Calculated properties

Within PBEsol, tetragonal AuAlZn (space group #123) ((4+4) SL) is found to have a DOS within ~0.4 eV of E_F of 0.312 states/eV per atom. Within rMS-RPBEl, orthorhombic BeCu₂SiSe₄ (space group #38) (remark: doubtful: it includes the strain energy of another functional's geometry) is found to have a formation energy of -0.28 eV/atom. Within PET-OMat-S (machine-learned potential), B2 HfRh is found to have an average volume per atom of 17.4 Å³ per atom. In the lab, HfRh (Pm-3m) shows a volume of 16.80 Å³/atom (diffraction). tetragonal VPt₄ (space group #87) was studied in r2SCAN, where its DOS within ~0.4 eV of E_F equals 1.097 states/eV per atom. Within EAM (force field), TaTiCo6 (space group P4/nmm) (2 + 2 superlattice) is found to have a bulk modulus B_0 of 186 GPa. Ag2Zn2InGa (space group Pm) was studied in SCAN+rVV10, where its DOS within ~0.4 eV of E_F equals 0.284 states/eV per atom. Within HSE06, tetragonal CuAgP₂N₄ (space group #82) ((1+1) SL) (remark: doubtful: two programs disagree under PBEsol) is found to have a formation energy of -0.22 eV/atom. Within PBEsol, monoclinic LaCl₂I (space group #11) is found to have a Voigt–Reuss–Hill shear modulus of 17.10 GPa, an aggregate Young's modulus Y (VRH) of 43.37 GPa, a highest Gamma-point phonon wavenumber of the calculated cell of 229.0 cm-1, a ν_H of 0.268, a polycrystalline longitudinal elastic wave velocity v_l of 3.345 km s⁻¹ and a shear sound speed (polycrystalline) of 1.882 km s⁻¹. Within OFR2, monoclinic BaAu₂AlGa (space group #11) ((2+2) SL) is found to have a reflectivity at 589 nm of 67.84 %, an extinction coefficient k at 589 nm of 3.946, a 193 nm refractive index of 0.939 and an extinction coefficient k at 193 nm of 1.695. Within HISS, triclinic ZnSnGePBi (space group #1) (remark: doubtful) is found to have a computed energy band gap of 0.30 eV. Within HSE06, Pb2CdSe3 (space group Immm) is found to have a formation energy of -0.60 eV/atom. Within PET-OMat-S (machine-learned potential), ZrTiIr (space group Imma) is found to have an average volume per atom of 17.6 Å³ per atom.